First-principles data

According to PET-OMat-S (machine-learned potential), ordered Ge1.5Si1.5N4 (P-6) (+1.6% (0001) biaxial strain) has an atomic volume of 11.9 Å³/atom.

At the PBEsol level, HfTa2CN2 (P3m1) shows a mass density of 14.64 g cm⁻³, a mean nearest-neighbour distance of 2.203 Å, a unit cell dimension a of 3.139 Å, a unit cell dimension c of 7.712 Å and a ⟨d⟩ from the Ta site to its 6 NNs of 2.206 Å.

In experiments on ZnO (P63mc), the highest zone-centre phonon is 552 cm⁻¹ (the silent B1 mode, at 10 K, by inelastic neutron scattering, on a single crystal). At the LDA level, zinc monoxide (P4/nmm) (remark: doubtful: it relaxed to a cell whose proportions differ from the given one's by over 8%; without LO-TO splitting) shows a highest Γ-point phonon frequency of 578 cm^-1.

According to PBE, a 2D sheet of cadmium difluoride (uniaxial strain of +3.2% parallel to the shortest primitive vector, no Poisson relaxation) has an electron affinity of 4.89 eV.

According to LDA, SbNbCl8 (C2/m) (remark: doubtful: it includes the strain energy of another functional's geometry) has a formation energy of -1.09 eV atom⁻¹.

At the Stillinger-Weber (force field) level, Cd7ZnTe8 (P3m1) (remark: without LO-TO splitting) shows a highest Γ-point phonon frequency of 259 cm^-1.

At the r²SCAN level, WMo (Cmme) (remark: without LO-TO splitting) shows a highest Γ-point phonon frequency of 257 cm^-1.

According to r²SCAN+rVV10, HfPtS4 (P2/m) has an atomic volume of 20.6 Å³/atom.

According to r²SCAN+rVV10, Mg2TiSiO6 (R3) has a formation energy of -3.17 eV atom⁻¹.

According to PET-OMat-S (machine-learned potential), SnGe3O8 (Cmmm) (+2.4% uniaxial strain along [010]) has an E_strain of 6.084 meV atom⁻¹ and a tension-positive uniaxial stress of 7.496 GPa.

According to HSE06, Na6CTe (P-6m2) has a computed bandgap of 0.00 eV.

At the r²SCAN level, InAl2As3 (P3m1) shows a computed lowest direct bandgap of 1.375 eV.

According to LDA, Sr2TiMnO6 (Fm-3m) has a maximum local spin moment of 2.497 μB.

At the HSE06@PBE level, potassium aluminium molybdate (P-3m1) (4.5 GPa) shows a computed bandgap of 5.75 eV.

According to LDA, a 2D sheet of Pt3TeS2Se3 (in-plane strain: -1%, biaxial) has a valence band maximum below the vacuum level of 5.78 eV.

At the rev-vdW-DF2 level, ZrSnS4 (C2/m) shows a computed bandgap of 0.00 eV.